According to PBE0, tetragonal ordered Ge0.125Si0.875 (P-4m2, tetragonal) (-1% biaxial strain in the (001) plane) has a computed smallest direct gap of 2.037 eV.
At the HSE06@PBE level, trigonal La2 Lu1 O6 Y1 (P3m1, trigonal) shows a computed smallest direct gap of 6.105 eV.
At the DFT-PBE level, CuPt-ordered GaP0.5As0.5 (on the lattice of Al2PAs) shows a computed smallest direct gap of 0.760 eV. As measured, GaP0.5As0.5 (alloy, F-43m) has a smallest direct gap of 2.04 eV (polycrystal, 1e+17 carriers per cm³, 300 K, electroreflectance).
At the DFT-PBE level, monoclinic La1 O8 Sc1 Ta2 (Cm, monoclinic) shows a computed smallest direct gap of 3.869 eV.
At the DFT-r2SCAN level, orthorhombic Mo1 O9 S1 Te1 (Amm2, orthorhombic) shows a computed smallest direct gap of 0.368 eV.
At the B3LYP level, rhombohedral ordered AuBr0.5I0.5 (R3m, rhombohedral) shows a computed smallest direct gap of 0.743 eV.
At the PBE0 level, cubic ordered Mg0.75Zn0.25O (Pm-3m, cubic) shows a computed smallest direct gap of 5.969 eV.
According to PBE+D4, zabuyelite (Li2CO3) (-2.25% biaxial strain in the (100) plane) has a computed smallest direct gap of 5.084 eV. In experiments on unstrained Li2CO3 (C2/c), the optical gap is 7.5 eV (roughly, between 7.1 and 7.6 eV by the onset's assumed shape, at 295 K, by reflection electron energy loss spectroscopy).
At the optB88-vdW level, monoclinic Pt1 S4 Zr1 (C2/m, monoclinic) shows a computed smallest direct gap of 0.744 eV.
According to GW (G₀W₀@PBE), PbSnSSe (Amm2) (remark: doubtful: the step to a band edge, which was taken from another method's bands, may not hold here) has a computed smallest direct gap of 1.040 eV.
According to GW (G₀W₀@PBE), AgCl (P63mc) has a computed smallest direct gap of 2.527 eV. In the lab, AgCl (Fm-3m) shows a smallest direct gap of 5.15 eV (single crystal, direct transition at zone centre).
According to MS2, LiNa2SbI6 (P4/m) (on the lattice of LiAg2SbI6) has a computed smallest direct gap of 0.256 eV.
At the DFT-PBE level, Hf3Zr2S10 (C2/m) (+2% uniaxial strain along [010]) shows a computed smallest direct gap of 0.971 eV.
At the AM05 level, trigonal C6 Hf1 Si3 Zr2 (P31m, trigonal) shows a computed smallest direct gap of 0.910 eV.
According to HSE06@PBE, InAlPAs (R3m) (-1% biaxial strain in the (10-10) plane) has a computed smallest direct gap of 1.542 eV.
According to DFT-PBE, trigonal Al3 As1 Sb2 (P3m1, trigonal) (-1% biaxial strain in the (10-10) plane) has a computed smallest direct gap of 0.411 eV.